Simulation summary

## marokite (Mn2CaO4)
B3LYP results
calculated least direct gap: 4.18 eV

## hcp Gd
rev-vdW-DF2 results
isotropic shear modulus: 23.1 GPa
isotropic Young's modulus: 57.3 GPa
isotropic Poisson's ratio: 0.239
elastic constant C11: 71.5 GPa
elastic constant C12: 24.6 GPa
elastic constant C13: 16.1 GPa
experimental value: shear modulus 22.3 GPa (hcp, 293 K), Young's modulus 56.1 GPa (isotropic mean value), Poisson's ratio 0.259 (polycrystal, 295 K), C11 66.7 GPa (hcp, single crystal, 298 K), C12 25.6 GPa (single crystal), C13 20.7 GPa (hexagonal, single crystal, 298 K)

## gamma-AlLiO2
r2SCAN+D3 results
longitudinal speed of sound: 8.11 km/s
transverse speed of sound: 4.49 km/s
Debye temperature: 681 K
experimental value: AlLiO2 (phase not stated): Debye temperature 676 K (calorimetric, low-temperature heat capacity)

## ZnEu2Ge2OS6 (space group P-421m)
r2SCANh results
calculated least direct gap: 1.22 eV
experimental value: band gap 2.35 eV (powder, diffuse reflectance)

## MnB4 (space group P21/c)
B3LYP results
isotropic shear modulus: 259 GPa
isotropic Young's modulus: 588 GPa
isotropic Poisson's ratio: 0.134
elastic constant C11: 538 GPa
elastic constant C12: 79.4 GPa
elastic constant C13: 84.8 GPa

## SrB6 (space group Pm-3m)
r2SCAN+D4 results
energy of formation: -0.5 eV per atom
experimental value: formation enthalpy -50.4 kcal/mol, or -0.312 eV/atom (298 K)

## cubic ZrC
LAK results
lattice constant a: 4.746 Å
experimental value: a = 4.688 Å

## AgTe (space group Pnma), on the r2SCAN+rVV10 structure
evGW0 results
calculated least direct gap: 0.85 eV
experimental value: band gap 0.73 eV (orthorhombic)